First-principles data

Q: What does r2SCAN give for PtPb4 [Ccce]?
A: The V/N is 27.7 Å3/atom.
As measured, PtPb4 (P4/nbm) has a volume of 26.55 Å³/atom (diffraction).

Q: What does r²SCAN+rVV10 give for CoPbH3 [Cmcm] (-1.2% biaxial strain parallel to (010))?
A: The V/N is 11.0 Å3/atom.

Task: estimate the r²SCAN+rVV10 result for CdCuO2 [P4/nmm].
Answer: V/N 12.5 Å3/atom

Q: What does PBEsol give for CoFe [P3m1]?
A: The V/N is 10.7 Å3/atom.
Experiment gives CoFe (Pm-3m) a volume of 11.66 Å³/atom (diffraction).

Q: What does PET-OMat-S (machine-learned potential) give for Ga3AlN2P2 [Cm] (uniaxial [010] strain of -2.4%)?
A: The V/N is 15.5 Å3/atom.

Q: What does PBEsol give for rock-salt MnTe (remark: not the ground state)?
A: The V/N is 22.4 Å3/atom.
In experiments on it, the volume is 26.73 Å³/atom (diffraction).

Task: estimate the PET-OMat-S (machine-learned potential) result for MnZn [Pm-3m] (remark: not the ground state).
Answer: V/N 13.6 Å3/atom
In the lab, it shows a volume of 14.47 Å³/atom (diffraction).

Task: estimate the PET-OMat-S (machine-learned potential) result for GaAlB2N4 [Pm].
Answer: V/N 8.6 Å3/atom

Q: What does PET-MAD-S 1.6 (machine-learned potential) give for α-MoSi2 [I4/mmm] (uniaxial [001] strain of +2.4%)?
A: The V/N is 13.5 Å3/atom.
In experiments on unstrained MoSi2 (I4/mmm), the volume is 13.42 Å³/atom (diffraction).

Task: estimate the MACE-MPA-0 (machine-learned potential) result for ordered Sn0.3Ge0.3Si0.4 [Imm2] (+1.5% biaxial strain parallel to (001)).
Answer: V/N 25.5 Å3/atom

Task: estimate the PBEsol result for Ni7Ru [Im-3m].
Answer: V/N 11.0 Å3/atom

Q: What does PBEsol give for Ba2LaCu2TlO7 [Pmm2]?
A: The V/N is 14.6 Å3/atom.

Q: What does PBEsol give for BiF3 [P63/mmc]?
A: The V/N is 12.8 Å3/atom.
In experiments on BiF3 (Fm-3m), the volume is 12.10 Å³/atom (295 K, diffraction).

Task: estimate the LAK result for TiWN2 [P-6m2] (at 7.5 GPa).
Answer: V/N 9.9 Å3/atom

Task: estimate the PET-MAD-S 1.6 (machine-learned potential) result for TaNbV3Mn [R3m].
Answer: V/N 14.6 Å3/atom

Q: What does PBE give for CoPd3B2 [Fmm2]?
A: The V/N is 11.2 Å3/atom.